Calculated properties

HSE06 hybrid DFT gives VPt (No. 221) (constrained to the VRu lattice) a total magnetic moment per atom of 1.45 μB per atom.
mBJ gives SrMoF6 (No. 149) (+0.8% biaxial strain parallel to (11-20)) a total magnetic moment per atom of 0.25 μB per atom.
DFT (PBEsol) gives NiPd2Zn (No. 225) (constrained to the NiAu2Zn lattice) a total magnetic moment per atom of 0.15 μB per atom.
MS2 predicts that ScCo2Sn (No. 225) has a total magnetic moment per atom of 0.28 μB per atom. As measured, it has a saturation moment per atom of 0.255 μB (at 4.2 or 5 K).
SCAN+rVV10 predicts that CaCrMnP2 (No. 119) has a total magnetic moment per atom of 0.74 μB per atom.
HSEsol gives ZrV3Ru4 (No. 123) a total magnetic moment per atom of 0.37 μB per atom.
HSE06 hybrid DFT gives VAu2 (I4/mmm) (remark: not the ground state) a total magnetic moment per atom of 0.91 μB per atom.
r2SCAN meta-GGA predicts that Ba2SrRuSe6 (No. 87) has a total magnetic moment per atom of 0.13 μB per atom.
r2SCAN meta-GGA predicts that W2MnS4Se2 (No. 156) (remark: not the ground state) has a total magnetic moment per atom of 0.33 μB per atom.
r2SCAN meta-GGA gives V2CO (No. 123) (remark: not the ground state; doubtful) a total magnetic moment per atom of 0.31 μB per atom.
AM05 predicts that epsilon-Co3N (-0.75% biaxial strain parallel to (11-20)) has a total magnetic moment per atom of 0.61 μB per atom.
r²SCAN+D3(BJ) predicts that Hf4VS6Se4 (No. 156) has a total magnetic moment per atom of 0.07 μB per atom.
rVV10 predicts that MnAl (No. 123) has a total magnetic moment per atom of 0.91 μB per atom.
DFT (PBEsol) gives AuFe2Zn (P4/mmm) a total magnetic moment per atom of 1.25 μB per atom.
WC gives cubic BaFeO3 (Pm-3m) a total magnetic moment per atom of 0.70 μB per atom. As measured, it has a saturation moment per atom of 0.7 μB (cubic perovskite, powder, in a saturating field, magnetisation).
r2SCAN meta-GGA predicts that NbVCl6 (No. 139) (remark: not the ground state) has a total magnetic moment per atom of 0.00 μB per atom.
r2SCAN meta-GGA gives Zr4CoPd (No. 123) a total magnetic moment per atom of 0.20 μB per atom.
r2SCAN meta-GGA predicts that RbFeTe2 (No. 15) has a total magnetic moment per atom of 0.00 μB per atom.
AM05 gives NiWO4 (No. 2) (remark: not the ground state) a total magnetic moment per atom of 0.33 μB per atom.
r²SCAN+rVV10 gives VCrTi2Ta2C6 (No. 5) (remark: doubtful) a total magnetic moment per atom of 0.10 μB per atom.
rev-vdW-DF2 gives WFe3 (No. 221) a total magnetic moment per atom of 0.44 μB per atom.
MS1 predicts that CoPt3O6 (No. 65) (P = 4 GPa) (remark: not the ground state) has a total magnetic moment per atom of 0.30 μB per atom.
HSE06 hybrid DFT gives BaSrCaRuO6 (No. 82) a total magnetic moment per atom of 0.20 μB per atom.
DFT (PBEsol) predicts that NaMnSb (No. 129) (uniaxial [100] strain of -0.5%) has a total magnetic moment per atom of 0.00 μB per atom.